First-principles data

compound; symmetry; case; observed; functional; remark; result
lautite (CuAsS); No. 62; -1% (001) biaxial strain; "CuAsS (Pnma): a = 11.347, b = 3.753, c = 5.453 Å (298 K, diffraction, on the paper's own axes); unstrained CuAsS (lautite, Pna21): density = 4.9 g/cm³"; r2SCAN; -; "lattice constant a 11.23 Å; lattice constant b 3.732 Å; lattice constant c 5.472 Å; density 4.941 g/cm³; mean distance to the nearest neighbour 2.264 Å; shortest distance from Cu to its first shell of neighbours 2.269 Å"
PtNi3SiGe3; Pm; -; -; PBE; -; density of states within about 0.2 eV of the Fermi level 0.298 states/eV per atom
Cd4SSe2Te; No. 6; -; -; SCAN; -; volume 29.2 Å³/atom
AlSc3N4; No. 47; +0.75% (100) biaxial strain; -; HSE03; -; calculated smallest direct gap 1.175 eV
Sn2SSe; Pmn21; -; -; r2SCAN+rVV10; without LO-TO splitting; highest zone-center phonon frequency 265 cm-1
Ti2PbBaO6; No. 99; -; -; PBE; doubtful: it relaxed to a cell whose proportions differ from the given one's by over 8%; volume 14.0 Å³/atom
α-gallium(III) oxide; No. 167; -; Ga2O3 (alpha (corundum, rhombohedral), R-3c): electron mass = 0.316 m_e (film, along c, infrared ellipsometry); vdW-DF-cx; -; mean electron effective mass 0.22 m_e
BiLi2SbS6; No. 148; -; -; PBEsol; -; "density 4.180 g/cm³; mean distance to the nearest neighbour 2.486 Å; lattice constant a 6.433 Å; lattice constant c 17.86 Å; mean distance from the Sb site to its 6 nearest neighbours 2.498 Å"
Ag3Pt; Pm-3m; +2.25% biaxial strain in the (001) plane; -; PBE; -; mean Fermi velocity 8.721 10⁵ m/s
Al4TiNi2Co; No. 47; -; -; SevenNet-l3i5 (machine-learned potential); -; "shear modulus (Hill average) 46.48 GPa; Young's modulus (Hill average) 126.5 GPa"
TaLi7O6; No. 146; -; -; AM05; -; calculated band gap 4.45 eV
Ti5Ge3; No. 193; -2% [1-100] uniaxial strain; unstrained Ti5Ge3 (Mn5Si3 type (D8_8), P63/mcm): a = 7.552, c = 5.234 Å (X-ray diffraction); PBEsol; -; "lattice constant a 7.403 Å; lattice constant c 5.160 Å; density 6.114 g/cm³; mean distance to the nearest neighbour 2.552 Å; shortest distance from Ti to its first shell of neighbours 2.530 Å; longest distance from Ti to its first shell of neighbours 3.266 Å"